GeBr3 (R-3) / rev-vdW-DF2 / volume: 34.9 Å³/atom
Ni₂Mn (P2₁/m, No. 11), uniaxial strain ∥ [100]: -3% / DFT-PBEsol / volume: 10.6 Å³/atom
L12 Cu₃Pt / vdW-DF / density of states within about 0.2 eV of the Fermi level: 0.396 states/eV per atom
CsHgInF6 (P312) / DFT-r2SCAN (remark: doubtful: two programs disagree under PBEsol) / hole mass (harmonic mean over directions): 7.893 m_e
K3Ag3SbAs (R3m), at 1.5 GPa / GW (G0W0@HSE06) / theoretical smallest direct gap: 1.862 eV / median energy of the optical transitions: 3.803 eV
Ga₂In₃As₂Sb₃ (R3m, No. 160) / DFT-PBEsol / energy of formation: -0.07 eV/atom
C₄H₇N₃S₂ (P2₁/c, No. 14) / rVV10 (remark: without LO-TO splitting) / top optical phonon: 3316 cm-1
IrZrSr₂O₆ (C2/m, No. 12) / DFT-r2SCAN / transverse speed of sound in a polycrystal: 2.684 km/s / elastic Debye temperature: 382.6 K
FeBaTeO₆ (P312, No. 149) / DFT-HSE06 / volume: 14.4 Å³/atom
GaZn₃Y₄ (R3̄m, No. 166), under an applied pressure of 3 GPa / DFT-r2SCAN / theoretical band gap: 0.00 eV
MnHg₂PN₄ (Fmm2, No. 42) / DFT-HSE06 / volume: 12.8 Å³/atom
Cs2MgCdP2 (P-4m2) / DFT-PBEsol (remark: doubtful) / hole mass (harmonic mean over directions): 0.587 m_e
In₅N₄P (R3m, No. 160) / PET-MAD-S 1.6 (machine-learned potential) / lowest optical phonon at the zone centre (negative if imaginary): 40.15 cm⁻¹
Zn₂SnCdTe₄ (Ama2, No. 40) / SevenNet-l3i5 (machine-learned potential) / shear modulus (Hill average): 6.72 GPa / Young's modulus (Hill average): 18.79 GPa / highest zone-centre vibration of the computed cell: 177.9 cm⁻¹ / energy relative to the I-4 order: 4.918 meV/atom / Poisson's ratio (Hill average): 0.399 / longitudinal speed of sound in a polycrystal: 2.769 km/s
ScNa₃F₆ (Fm3̄m, No. 225) / rSCAN / volume: 14.2 Å³/atom; vs measured: ScNa3F6 (P21/c): volume = 13.20 Å³/atom (diffraction)
Sc₆AsN₅ (P31m, No. 157), +1% equibiaxial strain in (0001) / DFT-HSE06 / theoretical band gap: 2.74 eV